Computed values

rev-vdW-DF2 gives BAs (Fmm2) a volume of 19 Å^3/atom. In the lab, BAs (F-43m) shows a volume of 13.63 Å³/atom (diffraction).
r2SCAN predicts that ZnSnO2 (Imma) (P = 4 GPa) has a volume of 15 Å^3/atom.
PET-MAD-S 1.6 (machine-learned potential) gives In2Al2As3Sb (Pm) a volume of 27 Å^3/atom.
PET-OMat-S+D3(BJ) (machine-learned potential) predicts that ZnZrI6 (R3) has a volume of 36 Å^3/atom.
PW91 predicts that AlBP2 (R3m) has a volume of 16 Å^3/atom.
MACE-MPA-0 (machine-learned potential) predicts that IrMoO5 (Amm2) has a volume of 14 Å^3/atom.
PET-MAD-S 1.6 (machine-learned potential) gives Cs2AgBiBr6 (Fm-3m) a volume of 36 Å^3/atom.
rev-vdW-DF2 predicts that PbZnSe2 (P3m1) has a volume of 26 Å^3/atom.
PBE+rVV10L predicts that Ti (Im-3m) has a volume of 17 Å^3/atom. Measurements on it find a volume of 17.68 Å³/atom (298 K, diffraction).
GFN1-xTB (tight binding) predicts that Si4C (Cm) ((0001) in-plane biaxial strain of +0.5%) has a volume of 18 Å^3/atom.
MACE-MPA-0 (machine-learned potential) predicts that Ge2Si (P3m1) has a volume of 22 Å^3/atom.
PBEsol predicts that K2AgSbCl6 (Fm-3m) (at 2 GPa) has a volume of 27 Å^3/atom.
PBE predicts that Li7Cu2N3 (R-3m) has a volume of 11 Å^3/atom.
PET-OMat-S (machine-learned potential) gives LaYGa2O6 (R32) (+2% [0001] uniaxial strain) a volume of 12 Å^3/atom.
PBE predicts that RhCu2Al3 (Fmm2) has a volume of 14 Å^3/atom.
r2SCAN predicts that Sc5YN6 (C2/m) has a volume of 12 Å^3/atom.
PBEsol predicts that AuIn4 (Ccce) ((010) in-plane biaxial strain of -1%) has a volume of 24 Å^3/atom.
r2SCAN predicts that Y2Re4SiGeC2 (Amm2) has a volume of 16 Å^3/atom.
PW91 predicts that LaPt3B (P6/mmm) has a volume of 18 Å^3/atom.
LDA gives zinc-blende CdS (P = 4 GPa) a volume of 23 Å^3/atom. In the lab, CdS (F-43m) at ambient pressure shows a volume of 24.81 Å³/atom (diffraction).
PBE predicts that PdNi3Ge4 (Pm) (+1% [010] uniaxial strain) has a volume of 15 Å^3/atom.
PBE gives Pr2VB2 (P42/mnm) a volume of 20 Å^3/atom.
PBEsol gives delafossite CuAlO2 (R-3m) a volume of 10 Å^3/atom. Experimentally, it has a volume of 10.04 Å³/atom (diffraction).
PET-OMAD-S+D3(BJ) (machine-learned potential) gives BiF3 (Pnma) ((001) in-plane biaxial strain of +2%) a volume of 13 Å^3/atom. In the lab, unstrained BiF3 (Fm-3m) shows a volume of 12.10 Å³/atom (295 K, diffraction).